First-principles data

Calculations on tetragonal CaBeO₂ (#122) ((001) in-plane biaxial strain of +0.5%) with revTPSS yield a cell volume per atom of 10 Å3/atom. Calculations on orthorhombic CaSr₂Se₃ (#63) with HSE06 yield a distance from selenium to the furthest atom in its first coordination sphere of 3.151 Å. Calculations on Li3LaAs2 (P-3m1) with GW (G0W0 from HSE06) yield a calculated direct band gap of 1.542 eV. With r2SCAN, we obtain for rhombohedral Au₃Pt₅ (#166) (lattice parameters set to Pt₅Pd₃ values) (remark: doubtful) a density of states within about 0.2 eV of the Fermi energy of 0.733 states/eV per atom. Calculations on monoclinic Ta₂Mg₂O₇ (#12) with HSE06 yield a calculated bandgap of 5.4 eV. With r2SCAN, we obtain for InGaSe2 (P4/mmm) a density of states within about 0.2 eV of the Fermi energy of 0.372 states/eV per atom and a mean magnitude of the group velocity on the Fermi surface of 8.345 10⁵ m/s. With SevenNet-0+D3(BJ) (machine-learned potential), we obtain for rhombohedral ZrY₂CaO₆ (#146) ([0001]–[112̄0] shear strain: +4.5%) a strain energy Es of 5.119 meV per atom and a shear stress of 2.569 GPa. With RPA@PBEsol, we obtain for tetragonal Ni₄Pd₃Fe (#139) (remark: doubtful: it includes the strain energy of another functional's geometry) a formation enthalpy of -0.1 eV/atom. Calculations on Fe3Al2Ga (P-3m1) with r2SCAN (remark: doubtful) yield a formation enthalpy of -0.1 eV/atom. Calculations on trigonal Al₄GaBAs₆ (#156) with r2SCAN yield a compression modulus of 80 GPa. Calculations on rhombohedral MoH₃F₃ (#160) with GW (G0W0 from PBE) yield a calculated bandgap of 4.6 eV. With HSE06, we obtain for InGa2BN4 (R3m) a cell volume per atom of 11 Å3/atom. Calculations on scheelite WSrO₄ ([001]–[100] shear strain: +3%) with G0W0+BSE yield a binding energy Eb of the lowest-energy direct exciton of 1.805 eV, a lowest dipole-allowed exciton energy of 5.656 eV and a real part of the complex refractive index at 589 nm with excitonic effects of 1.873. As measured, unstrained WSrO4 (scheelite, I41/a) has a refractive index of 1.8678 (single crystal, at 808 nm, along c, minimum deviation prism). With MACE-MPA-0 (machine-learned potential), we obtain for α-WO₃ (#129) a cell volume per atom of 14 Å3/atom. Measurements on it find a volume of 13.83 Å³/atom (diffraction). With SevenNet-l3i5 (machine-learned potential), we obtain for Pb2LaTaO6 (R-3) a cell volume per atom of 16 Å3/atom. Calculations on orthorhombic Sn₂Zn₂Sr₃ (#71) ((001) in-plane biaxial strain of +3%) with BEEF-vdW yield a cell volume per atom of 34 Å3/atom. With r2SCAN, we obtain for monoclinic MoVB₂ (#6) an a-axis lattice constant of 3.100 Å, a b of 3.025 Å, a lattice constant c of 4.408 Å, a mass per unit volume of 7.228 g/cm3 and a mean nearest-neighbour distance of 2.046 Å. With PBEsol, we obtain for cubic Co₄FeZr (#216) a mass per unit volume of 8.656 g/cm3, a mean nearest-neighbour distance of 2.477 Å, an a-axis lattice constant of 6.647 Å and an average distance from the Zr site to its 16 nearest neighbors of 2.788 Å. With PBEsol, we obtain for trigonal Cd₃Mg₃S₄Se₂ (#156) ((0001) in-plane biaxial strain of +1.5%) a hole effective mass mh* harmonically averaged over directions of 0.465 m₀, a strain energy Es of 2.760 meV per atom and a mean in-plane stress σ∥ (positive = tensile) of 1.266 GPa. Calculations on cubic GeHfO₃ (#221) with MS-PBEl yield a CBM effective mass of 0.28 m₀. With MACE-MPA-0 (machine-learned potential), we obtain for tetragonal Co₄Mn₂SiGe (#123) a cell volume per atom of 11 Å3/atom. With r2SCAN+D3(BJ), we obtain for NbMo2S3Se3 (P3m1) (-1% uniaxial strain along [1-100]) an a-axis lattice constant of 3.267 Å, a lattice constant c of 18.78 Å, a mass per unit volume of 5.873 g/cm3, a mean nearest-neighbour distance of 2.459 Å, a smallest first-neighbour distance of sulfur of 2.411 Å and a distance from sulfur to the furthest atom in its first coordination sphere of 2.443 Å. With PET-OMat-S (machine-learned potential), we obtain for orthorhombic Ni₃MnSc₂ (#65) a compression modulus of 115 GPa. Calculations on tetragonal VCu₂NaS₄ (#111) (uniaxially strained by -1.2% along [110]) with GLLB-SC yield a calculated bandgap of 1.7 eV.